We ran SCAN+rVV10 on a substitutional iodine impurity at the tellurium site (ITe) (site 3 of 4) in triclinic Cd5ZnS2Te4 (space group P1) (1 in 8) (remark: doubtful: it includes the strain energy of another functional's geometry) and found that its substitutional energy is 0.7 eV.
We ran r2SCAN+SOC on the (110) surface plane of tetragonal TiPtAu (space group I4mm) (7.1 Å film) and found that its density of states within about 0.2 eV of the Fermi energy is 0.662 states/eV per atom.
We ran PBEsol+SOC on the (10-10) surface plane of hexagonal U2Co3Si (space group P63/mmc) (8.7 Å film) and found that its density of states within about 0.2 eV of the Fermi energy is 1.755 states/eV per atom, its maximum site-projected spin moment is 1.265 μB and its largest magnitude of the atomic orbital moment μ_L is 0.874 μB.
We ran DFT-PBEsol on the (11-20) surface plane of trigonal Hg2Zn2SeTe3 (space group P3m1) (10.9 Å film) and found that its conduction band minimum below the vacuum level is 4.3 eV.
When the (100) surface plane of monoclinic Mo2Sb3 (space group C2/m) (17.8 Å film) is calculated with DFT-HSE06, the calculated VBM–CBM gap is 0.0 eV.
We ran DFT-HSE06 on the (11-20) surface plane of hexagonal NbInS2 (space group P-6m2) (8.2 Å film) and found that its calculated VBM–CBM gap is 0.0 eV.
We ran PET-OMat-S (machine-learned potential) on the (010) surface plane of orthorhombic TaV4Ga3 (space group Immm) (10.3 Å film) and found that its surface formation energy is 2.2 J m-2.
When the (101) surface plane of tetragonal Tl2PtCl4Br2 (space group I4/mmm) (17.1 Å film) is calculated with DFT-HSE06, the average nearest-neighbor distance is 2.592 angstrom, the z_max − z_min of the slab's atomic positions is 14.83 angstrom and the minimum distance between any two atoms is 2.315 angstrom.
We ran DFT (LDA) on a neutral vacancy on the indium sublattice (VIn) in cubic InCoSb (space group F-43m) (24-atom cell) and found that its density of states within about 0.4 eV of the Fermi energy is 0.918 states/eV per atom.
When trigonal Cs2MoF6 (space group P-3m1) is calculated with DFT-r2SCAN, the maximum site-projected spin moment is 1.270 μB.
When the (010) surface plane of monoclinic Bi3InSe6 (space group P21/m) (4.1 Å film) is calculated with DFT-PBEsol, the calculated VBM–CBM gap is 1.2 eV. In the lab, Bi1.5In0.5Se3 (alloy, R-3m) shows a band gap of 0.6 eV (film, optical).
We ran M06-SX on orthorhombic Sr8Bi3SbO2 (space group Amm2) (remark: doubtful: a reported test of magnetic order or of stability may not show what is said of it) and found that its calculated VBM–CBM gap is 1.5 eV.
When a neutral N-on-C antisite (next to 6 Hf) in Hf3Zr2C2N3 (space group Cm) (30-atom cell) is calculated with DFT-PBEsol, the density of states within about 0.4 eV of the Fermi energy is 0.250 states/eV per atom.
When the (100) surface plane of tetragonal KLiS (space group P4/nmm) (8.5 Å film) is calculated with DFT-HSE06, the conduction band minimum below the vacuum level is 1.3 eV.
When the (110) surface plane of cubic HfPdAgIn (space group F-43m) (4.7 Å film) is calculated with MGGAC, the density of states within about 0.2 eV of the Fermi energy is 0.651 states/eV per atom.
We ran PET-MAD-S 1.6 (machine-learned potential) on tetragonal IrRh3 (space group I4/mmm) and found that its formation energy from the elements is 0.0 eV atom⁻¹.